Simulation summary

crystal  symmetry  system  method  calculated energy band gap [eV]  lab value
Ba2IrHgN  P4/mmm  -  r2SCAN+SOC  0.00  -
SbTe  Fm-3m  lattice parameters set to AsTe values  r²SCAN  0.00  -
AsTe  C2/c  P = 3 GPa  HSE06+D3(BJ)  0.00  -
TaNbWMo  F-43m  +0.75% uniaxial strain along [001]  MS2  0.00  -
In2S3  R-3c  +1.5% uniaxial strain along [0001], other dimensions held  HSE06  1.35  unstrained In2S3 (β, I41/amd): band gap = 2.0 eV (direct)
InSb  P-6m2  -  HISS+SOC  0.00  InSb (zinc blende, F-43m): band gap = 0.23 eV (literature experimental data extrapolated to 0 K)
Ga5As2Sb3  I-4m2  -  r2SCAN-L  0.24  -
K2InGaTe4  I-4  I-4 order with 100% unlike pairs  HSE06  2.09  -